First-principles data

barium titanate (space group Amm2, #38)
functional: PET-OMAD-S (machine-learned potential)
atomic volume: 12.8 A^3/atom
experiment: volume 12.87 Å³/atom (diffraction)

Ru (space group Fm-3m), at 4 GPa
functional: r²SCAN
calculated band gap Eg: 0.00 eV
experiment: Ru (P63/mmc) at ambient pressure: band gap 0 eV (a metal, no gap)

Bi2 K1 (space group Fd-3m, #227)
functional: PET-OMat-S (machine-learned potential)
shear modulus (VRH average): 11.82 GPa
VRH Young's modulus: 31.36 GPa
stiffness matrix element C11: 42.27 GPa
stiffness matrix element C12: 24.15 GPa
stiffness matrix element C44: 14.12 GPa
νH: 0.327

Sn2GeTe3 (space group P-3m1)
functional: optB88-vdW
calculated band gap Eg: 0.00 eV

PtCoNi2B2 (space group Fmm2), on the lattice of FeCoNi2B2
functional: PBE
magnetic moment: 0.15 μB per atom

Ru2PtAg (space group P3m1), at 8 GPa
functional: PBEsol
atomic volume: 14.1 A^3/atom

In2 Se1 Te1 (space group R3m, #160)
functional: PBE+D3(BJ)
remark: without LO-TO splitting
maximum zone-center phonon frequency (no LO-TO splitting): 206 1/cm

Cl6 Pb1 Si1 (space group P312, #149)
functional: PBEsol+SOC
conduction-band effective mass: 2.21 m₀

Cd2 Se1 Te1 (space group P3m1, #156), under biaxial strain of +2.4% in the (0001) plane
functional: bond-order (force field)
atomic volume: 31.6 A^3/atom

Hg6 Lu1 Y1 (space group R-3m, #166)
functional: PBEsol
atomic volume: 22.1 A^3/atom

BaSnHfTiO6 (space group F-43m)
functional: PBEsol
directionally averaged hole effective mass (harmonic mean): 0.819 m₀

Ba2 Ca1 O9 Sn3 (space group Cmmm, #65)
functional: LDA
directionally averaged hole effective mass (harmonic mean): 0.988 m₀

aluminum thiophosphate (space group P-42c, #112), under biaxial strain of +2% in the (001) plane
functional: PET-MAD-S 1.6+D3(BJ) (machine-learned potential)
remark: without LO-TO splitting
maximum zone-center phonon frequency (no LO-TO splitting): 583 1/cm

TaTi3Si2Ge2 (space group Pmmm)
functional: r²SCAN
a: 3.637 Å
length of lattice vector b: 4.566 Å
cell length c: 7.493 Å
D_calc: 7.020 g cm⁻³
average distance from each atom to its closest neighbor: 2.603 Å

InGaAlSb3 (space group Imm2), +3% shear strain between [010] and [100]
functional: PBEsol
remark: without LO-TO splitting
maximum zone-center phonon frequency (no LO-TO splitting): 316 1/cm

Ga2 Mo1 Sc1 (space group Pmm2, #25)
functional: SCAN
atomic volume: 16.9 A^3/atom

Cd1 O3 Zn2 (space group Cm, #8)
functional: HSE06@PBE
calculated band gap Eg: 1.69 eV

TiGeSi2O8 (space group P3m1), at 5 GPa
functional: r²SCAN
change in cell volume: -3.639 %

Ge1 O8 Si1 Sn2 (space group Cmm2, #35)
functional: PBEsol+D3(BJ)
conduction-band effective mass: 0.23 m₀

Fe4Co3Ni (space group Im-3m)
functional: EAM (force field)
shear modulus (VRH average): 61.40 GPa
VRH Young's modulus: 164.7 GPa
stiffness matrix element C11: 199.8 GPa
stiffness matrix element C12: 158.8 GPa
stiffness matrix element C44: 122.7 GPa

Fe3 Y1 (space group R-3m, #166), uniaxial strain ε = +0.75% along [0001]
functional: r²SCAN
atomic volume: 15.9 A^3/atom

N1 Zr2 (space group P42/mnm, #136), uniaxial strain ε = +2.4% along [001]
functional: PET-OMAD-S (machine-learned potential)
atomic volume: 15.9 A^3/atom

Fe1 Mn1 Ni9 Pd1 (space group Amm2, #38)
functional: r²SCAN
DOS within ~0.4 eV of EF: 0.816 states/eV per atom
spin polarization near the Fermi level: -61.10 %
largest atomic spin magnetic moment: 3.591 μB

Al2 As3 Ga1 (space group P3m1, #156)
functional: PBEsol
D_calc: 4.222 g cm⁻³
average distance from each atom to its closest neighbor: 2.454 Å
a: 4.002 Å
cell length c: 19.76 Å
⟨d⟩ from the Al site to its 4 NNs: 2.458 Å